DFT results

| compound | symmetry | system | functional | remark | calculated band gap [eV] | measured |
|---|---|---|---|---|---|---|
| ZrMoWO8 | Cm, monoclinic | - | GW (G0W0@PBE) | - | 4.5 | - |
| Co6NiTa2V2 | P3m1 | -4.5% biaxial strain in the (0001) plane | DFT-PBEsol | - | 0.0 | - |
| In2ZrSnF10 | C2/m, monoclinic | - | LMBJ | - | 3.0 | - |
| Zr3Pt2Si4 | C2/m | +0.75% biaxial strain in the (010) plane | DFT-PBEsol | - | 0.0 | - |
| MnOs6Ga | P-6m2, hexagonal | lattice fixed to that of MnNi6Ga | DFT-HSE06 | - | 0.0 | - |
| C2H12F6N6Ti | C2/m, monoclinic | external pressure of 2 GPa | LDA+U | - | 2.7 | - |
| MgHf4N5 | I4/m, tetragonal | - | WC | - | 0.0 | - |
| VMo3S7Se | Cm, monoclinic | lattice fixed to that of TaMo3S7Se | PBEsol+DMFT | - | 0.0 | - |
| nitronium nitrate (N2O5) | - | external pressure of 2 GPa | DFT (LDA) | - | 0.9 | - |
| LuPd5Al2 | I4/mmm, tetragonal | lattice fixed to that of NpPd5Al2 | DFT-HSE06 | - | 0.0 | - |
| Mg4CdSe2Te3 | R3m, rhombohedral | - | DFT-HSE06 | - | 2.2 | - |
| Li2Ti7Nb6O30 | P3, trigonal | - | DFT-r2SCAN | - | 2.9 | - |
| NbO | Pm-3m | -0.75% uniaxial strain along [111] | DFT-PBEsol | - | 0.0 | unstrained NbO (Pm-3m): band gap = 0 eV (a metal, no gap) |
| Hf4ScGaN2 | P-6m2, hexagonal | +2% uniaxial strain parallel to [1-100] | DFT-HSE06 | - | 0.0 | - |
| MoRu3 | Pmm2, orthorhombic | - | DFT-r2SCAN | - | 0.0 | - |
| Mg6Te5Se | C2/m | - | DFT-HSE06 | - | 1.2 | - |
| CClN | Imm2 | - | HSE03 | - | 6.8 | - |
| Cd3HgSTe3 | R3m, rhombohedral | lattice fixed to that of Pb3HgSTe3 | DFT-PBEsol | doubtful: a control may not isolate what it is meant to, or may not be quite as described | 0.0 | - |
| Sc4BiSe3 | Cmmm, orthorhombic | - | DFT-HSE06 | - | 0.0 | - |
| La3Si2 | P4/mbm, tetragonal | lattice fixed to that of Pu3Si2 | DFT-HSE06 | - | 0.0 | - |
| brownmillerite Sr2In2O5 | Ima2 | -0.5% uniaxial strain along [010] | DFT-HSE06 | - | 2.3 | - |
| Co2IrPd | P21/m, monoclinic | - | DFT-HSE06 | - | 0.0 | - |
| CaMnTeSO8 | P3m1, trigonal | lattice fixed to that of CaMgTeSO8 | DFT-HSE06 | - | 3.2 | - |
| VMoGe3As | Cm | - | TASK | - | 0.0 | - |
| FeAg2ZnO4 | P2/m, monoclinic | ↑↑↓ spin order | DFT-r2SCAN | - | 0.0 | - |
| Ba2LaCoO6 | Fm-3m, cubic | biaxially strained by +1% in the (001) plane | DFT-PBEsol | - | 0.0 | - |
| Ta4VMn5 | P4/mmm, tetragonal | - | DFT-HSE06 | - | 0.0 | - |
| SrCd2Cl6 | C2/m | - | LC-ωPBE | - | 10.0 | - |
| Li2HgSiS2Se2 | Aem2 | - | PBE0 | - | 3.6 | - |
| HgSnSeTe | P63mc, hexagonal | external pressure of 1.5 GPa | N12-SX | - | 0.5 | - |
| Pb2HfZrO6 | Fm-3m, cubic | - | HISS | - | 4.1 | - |
| C5H10N2S2 | C2/c | - | HSE06+D3 | - | 4.7 | - |